β-gallium selenide | r2SCAN+D4 | volume per atom 24.7 Å³/atom; vs lab value: volume 24.13 Å³/atom (diffraction)
tetragonal AlAsGdMn$_{2}$ [#107] | SevenNet-0 (machine-learned potential) | ΔE$_{f}$ -0.50 eV per atom
trigonal CoCuPt [#156], ε$_{biax}$ = +3% in the (0001) plane | DFT (PBE) | magnetic moment 0.66 μB/atom
monoclinic GaInN$_{4}$Y$_{2}$ [#10] | DFT (PBEsol) | Debye temperature (elastic) 442.6 K
monoclinic C$_{5}$Ge$_{3}$Si$_{7}$Sn [#6], +1.5% biaxial strain in (010), no Poisson relaxation | DFT (PBEsol) | calculated band gap 0.00 eV
orthorhombic BaHfInSi$_{2}$ [#65], P = 1.5 GPa | DFT (PBE) | electronic density of states near the Fermi level (within about 0.2 eV) 0.392 states/eV per atom
monoclinic Hf$_{2}$N$_{6}$NbTi$_{3}$ [#8] | DFT (r2SCAN) | volume per atom 10.5 Å³/atom
AlB2-type HfB2 [P6/mmm] | DFT (PBE) | volume per atom 9.9 Å³/atom; vs lab value: volume 9.90 Å³/atom (diffraction)